formula & space group & system & experiment & method & remark & result \\
\hline
Nb$_3$Pd$_4$ & I4/mmm & - & - & MACE-MPA-0 (machine-learned potential) & - & lowest optical phonon at the zone centre (negative if imaginary) 68.61 cm⁻¹ \\
Mn$_5$Pt$_4$Au & P4/mmm & AFM, alternating (110) planes & - & DFT-PBEsol & - & density of states within about 0.4 eV of the Fermi level 0.777 states/eV per atom; largest spin moment on one atom 3.631 μB; energy relative to the ferromagnetic start -264.7 meV per Mn atom \\
HfO$_3$ & Cmcm & (010) in-plane biaxial strain of -0.5% & - & rev-vdW-DF2 & - & median energy of the optical transitions 9.160 eV; energy relative to the unstrained cell 0.727 meV/atom; mean in-plane stress, positive in tension -1.672 GPa \\
Rb$_3$VSeTe$_3$ & R3m & fixed Rb$_3$NbSeTe$_3$ cell & - & DFT-PBEsol & - & elastic constant C44 4.66 GPa \\
CdZnSe$_2$ & P3m1 & - & - & PBEsol+D3(BJ) & doubtful: it includes the strain energy of another functional's geometry & formation energy -0.50 eV/atom \\
YC2 & C2/c & - & YC2 (I4/mmm): volume = 13.95 Å³/atom (diffraction) & PET-OMat-S (machine-learned potential) & - & volume 14.1 Å³/atom \\
Au$_2$InBi & P4/mmm & -1.5% uniaxial strain parallel to [100] & - & HSEsol & - & calculated band gap 0.00 eV \\
CuTiO3 & Pnma & - & - & DFT-r2SCAN & - & volume 10.0 Å³/atom \\